Computed values

ZnIn2S4 [I-4], on the lattice of ZnGa2S4 by HSE06@PBE → calculated minimum direct energy gap 2.688 eV; vs measured: unstrained ZnIn2S4 (hexagonal, P63mc): band gap = 2.4 eV (powder, UV-vis diffuse reflectance)
GeSnO4 [P-4m2], on the lattice of HfSnO4 by PBE+SOC (remark: doubtful: the gap is so narrow that the bands may be crossed or inverted) → calculated minimum direct energy gap 0.070 eV